Calculated properties

crystal	space group	case	theory	remark	result	measured
Bi1 Ca2 In1 Sr2	Pmm2, #25	-	DFT-PBE	-	DOS near E_F (about ±0.4 eV) 0.693 states/eV per atom; Ca4InBi–Sr4InBi mixing energy (P4mm endmembers as reference) 1.763 meV atom⁻¹	-
Co1 Ge1 Ni1 Si1	Pmc2_1, #26	(010)-oriented surface, 5.9 Å thick layer	DFT (r2SCAN)	doubtful: it includes the strain energy of another functional's geometry	specific surface energy 2.1 J m⁻²	-
Br2 K1 Tl1	P-3m1, #164	-	HSE06@PBE	-	calculated VBM–CBM gap 4.0 eV	-
2H-carborundum	P6_3mc, #186	(10-10)-oriented surface, hydrogen-terminated film, 8.0 Å thick	GLLB-SC	-	calculated VBM–CBM gap 4.7 eV	bulk SiC (2H, P63mc): band gap 3.2 eV
Cu	Fm-3m	(110) surface, 10.1 Å film	DFT-PBE	-	work function 4.5 eV	work function 4.7 eV (fcc, (110) face)
gallium monoselenide	-	two-dimensional crystal	DFT (r2SCAN)	-	electron affinity 3.5 eV	-
Cd3 Se1 Te3 Zn1	R3m, #160	-	DFT-PBEsol	-	average electron effective mass 0.06 mₑ	-
Cd1 Se1 Te1 Zn1	P3m1, #156	Sb_Te (next to 3 Cd and 1 Zn), dopant: Sb, 25%	PBE0	doubtful	net spin magnetic moment per cell 0.000 μ_B; largest on-site spin moment 0.000 μ_B	-
Ag2 Bi1 Cs3 K1 Sb1	Pm, #6	-	PET-MAD-S 1.6 (machine-learned potential)	-	G_VRH 6.95 GPa; E_VRH 18.13 GPa; maximum zone-centre vibrational frequency of the computational cell 178.5 cm⁻¹; K4Ag2SbBi–Cs4Ag2SbBi mixing energy (Amm2 endmembers as reference) 10.27 meV atom⁻¹	-
Al1 B1 N2	P3m1, #156	-	HSE06@PBE	-	calculated maximum gap around the Fermi energy 5.546 eV; calculated gap between the highest occupied and lowest unoccupied levels 5.546 eV	-
Fe2 Mn1	Fmmm, #69	(001)-oriented surface, 12.1 Å thick layer	DFT-PBE	-	DOS near E_F (about ±0.2 eV) 1.240 states/eV per atom; spin polarization ratio near the Fermi energy 33.07 %; largest on-site spin moment 2.314 μ_B	-
Al1 As6 B1 Ga2 In2	Cm, #8	-	DFT (LDA)	-	atomic volume 22 Å^3/atom	-
In5P2As3	R3m	(11-20) surface, 4.3 Å film	rev-vdW-DF2	-	calculated smallest valence-to-conduction band gap at the same k-point 1.611 eV	In5P2As3 (alloy, F-43m): band gap 0.79 eV (film, 77 K, photoluminescence)
Na4Zn3HgAs4	I-42m	-	PET-OMat-S (machine-learned potential)	-	G_VRH 16.46 GPa; E_VRH 42.81 GPa; maximum zone-centre vibrational frequency of the computational cell 193.3 cm⁻¹; NaZnAs–NaHgAs mixing energy (P4/nmm endmembers as reference) 11.51 meV atom⁻¹; Poisson's ratio (Hill) 0.301; polycrystalline longitudinal elastic wave velocity v_l 3.408 km s⁻¹	-
As2 Ba2 Li1 Na1	P-62m, #189	Sb_As (next to 6 Ba and 3 Na), 1 out of 12	rSCAN	-	calculated maximum gap around the Fermi energy 1.038 eV; calculated gap between the highest occupied and lowest unoccupied levels 1.038 eV	-
Al1 As2 Ga3 P2	Pm, #6	-	DFT-PBE	doubtful	mean high-frequency relative permittivity 11.08; long-wavelength index of refraction (isotropic average) 3.329	-